| Crystal | Space group | Case | Functional | Volume [Å³/atom] | measured |
|---|---|---|---|---|---|
| Ca6CuAu2Bi3 | Immm | - | HISS | 27.5 | - |
| ordered HgPbTe0.5Se1.5 | Fmm2 | - | PBEsol | 35.1 | - |
| Co9Ni2Ir | P-62m | - | MACE-MPA-0 (machine-learned potential) | 11.3 | - |
| ordered Hf0.5Zr0.5Re2 | F-43m | - | HSE06 | 17.1 | - |
| CaYCdAg | F-43m | - | LDA | 23.4 | - |
| V2TaNbC4 | Pmm2 | - | HSE06 | 9.9 | - |
| ScNbO4 | C2/m | - | HSE06 | 13.6 | - |
| Sc2SbAsO6 | R3m | +1.6% biaxial strain in the (10-10) plane | r2SCAN | 15.0 | - |
| MgIn2Se2Te2 | P1 | - | PBEsol | 31.2 | - |
| Mg2ZrIn | P4/mmm | - | optB88-vdW | 23.2 | - |
| A15 V3Ge | Pm-3n | - | rev-vdW-DF2 | 13.4 | volume 13.69 Å³/atom (diffraction) |
| Y3Al2InN6 | C2/m | - | TM | 12.5 | - |
| Cd4Hg2Se2TeS3 | C2 | - | SevenNet-0 (machine-learned potential) | 29.3 | - |
| Ag4CuAu3Sb4 | I-42m | - | HSE06 | 20.8 | - |
| ordered Cs0.5Rb2.5Au2I | C2 | - | r2SCAN+D3(BJ)-ATM+SOC | 44.9 | - |
| W5Mo4 | I4/mmm | - | HISS | 15.6 | - |
| orthorhombic PtSi | Pnma | -1% uniaxial strain along [001] | PBEsol | 14.8 | unstrained PtSi (Pnma): volume 14.95 Å³/atom (diffraction) |
| Hf2ZrAl6 | P6/mmm | - | r2SCAN | 17.6 | - |
| ordered Zr0.5Hf0.5Ru | P4/mmm | - | optB86b-vdW | 16.9 | - |
| CuAu-type CuInS2 | - | - | WC | 21.1 | CuInS2 (I-42d): volume 21.20 Å³/atom (diffraction) |
| orthorhombic perovskite KNbO3 | - | +1.6% biaxial strain in the (010) plane | MS-B86bl | 14.0 | unstrained KNbO3 (Amm2): volume 12.94 Å³/atom (diffraction) |
| ordered LaAuSb0.5P0.5 | P3m1 | - | PBEsol | 24.0 | - |
| TiMo2 | Cmcm | - | HSE06 | 15.5 | - |
| ordered Hf0.5Zr1.5Pd | P4mm | - | r2SCAN | 19.8 | - |